Calculated properties

1. RbCdSb in P4/nmm, biaxially strained by +1.2% in the (001) plane: r2SCAN meta-GGA lattice constant a 4.990 Å, lattice constant c 8.443 Å, density 5.048 g/cm³, mean distance to the nearest neighbour 3.241 Å, shortest distance from Cd to its first shell of neighbours 2.997 Å, longest distance from Cd to its first shell of neighbours 2.997 Å; vs observed: unstrained RbCdSb (P4/nmm): a = 4.823 Å (single crystal, 100 K, single-crystal X-ray diffraction)
2. La₂FeAlO₆ in P4/mmm: LAK (remark: doubtful: it includes the strain energy of another functional's geometry) energy of formation -3.12 eV/atom
3. NbVO5 in Cm, -1.6% biaxial strain in the (001) plane: PET-OMat-S (machine-learned potential) energy relative to the unstrained cell 5.997 meV/atom, mean in-plane stress, positive in tension -4.215 GPa
4. Cs3As5O9 in P31m: HSE06 hybrid DFT theoretical smallest direct gap 4.376 eV
5. HfPtS₄, nanosheet: HSE06@PBE theoretical smallest direct gap 2.100 eV
6. ScVGe₂O₇ in Cmme: r2SCAN meta-GGA largest spin moment on one atom 1.880 μB
7. spinel zinc rhodate: MACE-MPA-0 (machine-learned potential) volume 11.6 Å³/atom; vs observed: volume = 11.12 Å³/atom (diffraction)
8. TaWS₂Se₂ in P3m1: PBE+D3(BJ) density 8.398 g/cm³, mean distance to the nearest neighbour 2.479 Å, lattice constant a 3.290 Å, lattice constant c 12.38 Å, mean distance from the W site to its 6 nearest neighbours 2.486 Å
9. NaLi₂Bi₃S₆ in C2/m, biaxially strained by -1.5% in the (010) plane: DFT (PBE) (remark: without LO-TO splitting) top optical phonon 257 cm-1
10. HfVSe₄ in P4/mmm: PBE+rVV10L largest spin moment on one atom 1.918 μB
11. Eu₂Cu₂RuP₄ in Ibam: PBE+U volume 18.1 Å³/atom
12. In3Al2N5 in R3m: PET-OMat-S (machine-learned potential) volume 13.8 Å³/atom
13. epsilon-indium(II) selenide, biaxially strained by -1.6% in the (0001) plane: GW (G0W0 from PBE) theoretical band gap 1.18 eV; vs observed: unstrained InSe (P-6m2): band gap = 1.31 eV (4 K, near-band-edge photoluminescence peak)
14. germanium, at 8 GPa: DFT (PBE) shear modulus (Hill average) 51.90 GPa, Young's modulus (Hill average) 131.7 GPa, elastic constant C11 143.9 GPa, elastic constant C12 70.81 GPa, elastic constant C44 65.67 GPa; vs observed: Ge (Fd-3m) at ambient pressure: shear modulus = 54.6 GPa, Young's modulus = 133 GPa (polycrystal, 298 K), C11 = 129.2 GPa (single crystal, 273 K, high purity); Ge (cubic, Fd-3m) at ambient pressure: C12 = 48 GPa (single crystal, 298 K); Ge (diamond structure, Fd-3m) at ambient pressure: C44 = 67.3 GPa (elastic wave velocity)
15. Cd₂HgZn₃Te₆ in P3m1, ordered P3m1 structure with 10% unlike-atom pairs: DFT (PBEsol) density 6.163 g/cm³, mean distance to the nearest neighbour 2.700 Å, lattice constant a 4.431 Å, lattice constant c 43.96 Å
16. gallium(III) antimonide, biaxially strained by -1.5% in the (111) plane: CHGNet 0.3.0+D3(BJ) (machine-learned potential) energy relative to the unstrained cell 0.429 meV/atom, mean in-plane stress, positive in tension -0.340 GPa